Simulation summary

MoNbS3Se (P3m1, No. 156), at p = 1 GPa
functional: GFN1-xTB (tight binding)
remark: doubtful: it relaxed to a cell whose proportions differ from the given one's by over 8%
mean density of states in a window of roughly ±0.2 eV centred on EF: 0.746 states/eV per atom

Sn2Ag3Cu3 (P4mm, No. 99), -4.5% (001) biaxial strain
functional: PBE
remark: doubtful
energy difference ΔE with respect to the unstrained lattice: 14.92 meV per atom

Rh (Fm-3m)
functional: PBE
mean atomic volume: 14.2 Å³/atom
experiment: volume 13.75 Å³/atom (diffraction)

Mo4Cr4CN7 (P3m1), +2% biaxial strain in the (0001) plane
functional: MACE-MPA-0 (machine-learned potential)
mean atomic volume: 9.5 Å³/atom

Ru2GeSi (Pmn21), -1% biaxial strain in the (001) plane
functional: PBEsol
mean density of states in a window of roughly ±0.2 eV centred on EF: 0.710 states/eV per atom
energy difference ΔE with respect to the unstrained lattice: 3.303 meV per atom
mean in-plane stress σ∥ (positive = tensile): -3.659 GPa

InNi2Sr2 (C2/c, No. 15)
functional: PBE
formation enthalpy: -0.18 eV/atom

wolfram
functional: spline MEAM (force field)
mean atomic volume: 16.2 Å³/atom
experiment: volume 15.85 Å³/atom (298 K, diffraction)

Fe5Mn5B4Si2 (Cm, No. 8), -3% (001) biaxial strain
functional: PBEsol
mean atomic volume: 9.2 Å³/atom

Al3Ga3N4P2 (Cm, No. 8), -2.4% (001) biaxial strain
functional: PBEsol
mean atomic volume: 13.1 Å³/atom

MoTiTe4 (P-6m2, No. 187), same cell size and shape as WMoTe4
functional: PW91
computed electronic band gap: 0.00 eV

Zr4H5 (P-42m, No. 111)
functional: LDA
mean density of states in a window of roughly ±0.2 eV centred on EF: 0.462 states/eV per atom

SnAgFeSb (Pmn21, No. 31)
functional: LDA
mean density of states in a window of roughly ±0.2 eV centred on EF: 0.859 states/eV per atom
electron spin polarization in an energy window around EF: -42.81 %
maximum spin magnetic moment on a single atom: 2.154 μB

NaSrTa2O6 (Cmmm), -2% biaxial strain in the (001) plane
functional: LAK
mean atomic volume: 12.5 Å³/atom

Mg2GeTiO6 (P4/mmm)
functional: rigid-ion Morse (force field)
remark: without LO-TO splitting
maximum zone-center phonon frequency (no LO-TO splitting): 825 cm⁻¹

SnRuSr2O6 (C2/m, No. 12), uniaxial strain ∥ [100]: +1%
functional: SevenNet-l3i5 (machine-learned potential)
energy difference ΔE with respect to the unstrained lattice: 0.616 meV per atom
σ (uniaxial, tension positive): 1.502 GPa

cuprite-type argentous oxide
functional: SevenNet-0 (machine-learned potential)
G_VRH: 3.66 GPa
Young's modulus (Voigt–Reuss–Hill average): 10.76 GPa
C11: 62.50 GPa
C12: 56.53 GPa
C44: 4.20 GPa
ν (Hill average): 0.469

potassium tantalum oxide (Pm-3m, No. 221), -2% (001) biaxial strain
functional: PBEsol
remark: doubtful
mh* (harmonic average over directions): 1.398 m0

In2GaAlO6 (P-6m2)
functional: PBE+D3(BJ)-ATM
elastic Debye temperature θD: 537.0 K

Al3Co3Ti2 (P-4m2, No. 115)
functional: EAM (force field)
remark: without LO-TO splitting
maximum zone-center phonon frequency (no LO-TO splitting): 328 cm⁻¹

AuAg2AsCl6 (Fm-3m, No. 225)
functional: PBEsol
theoretical density: 4.784 g/cm^3
nearest-neighbor distance averaged over all atoms: 2.658 Å
cell length a: 9.907 Å
avg. NN distance at the Ag site (12 neighbors): 3.503 Å

Al3Sc5N8 (R-3m, No. 166), at p = 8 GPa
functional: r2SCAN
volume change: -3.196 %

alpha-quartz silicon dioxide (P3221, No. 154), uniaxial strain ∥ [1-100]: +3%
functional: WC
energy difference ΔE with respect to the unstrained lattice: 2.009 meV per atom
σ (uniaxial, tension positive): 1.738 GPa

Pb6C5Ge (P3m1, No. 156)
functional: r2SCAN+rVV10
mean density of states in a window of roughly ±0.4 eV centred on EF: 0.200 states/eV per atom

HT-clinoenstatite magnesium metasilicate
functional: rigid-ion Morse (force field)
energy difference ΔE with respect to the C2/m phase: -263.0 meV per atom

spinel ZnIn2O4 (Fd-3m), +1% uniaxial strain along [110]
functional: PBEsol
theoretical density: 6.665 g/cm^3
nearest-neighbor distance averaged over all atoms: 2.070 Å
minimum distance from O to its nearest neighbors: 2.022 Å
largest O–ligand distance in the first coordination shell: 2.189 Å
mean strain normal to the load axis: -0.317 %

Zn4RbAs3 (P4/mmm, No. 123), +1.5% (001) biaxial strain, out-of-plane dimension fixed
functional: PBE
energy difference ΔE with respect to the unstrained lattice: 3.020 meV per atom
mean in-plane stress σ∥ (positive = tensile): 1.314 GPa

Nb8AsP7 (C2, No. 5), +1.5% shear, axes [100] and [010]
functional: PBE
energy difference ΔE with respect to the unstrained lattice: 1.139 meV per atom
tangential stress: 1.472 GPa

WSeTe, 2D form
functional: PBE
remark: doubtful
electron affinity (EA): 3.19 eV

Cd5S4Se (R3m, No. 160)
functional: Stillinger-Weber (force field)
mean atomic volume: 25.4 Å³/atom

AlGaInAs3 (Imm2, No. 44)
functional: PBEsol+D3(BJ)
remark: doubtful: it includes the strain energy of another functional's geometry
formation enthalpy: -0.24 eV/atom

Sn2Pb3S2Se3 (R3m, No. 160), -3% (001) biaxial strain
functional: PBEsol
unit-cell edge length c: 53.26 Å
theoretical density: 7.500 g/cm^3
nearest-neighbor distance averaged over all atoms: 2.934 Å
minimum distance from S to its nearest neighbors: 2.852 Å
largest S–ligand distance in the first coordination shell: 2.951 Å
perpendicular strain ε⊥ along the (001) normal: 3.257 %

TaAgLi2O4 (P-6m2, No. 187)
functional: PBE
mean density of states in a window of roughly ±0.2 eV centred on EF: 0.189 states/eV per atom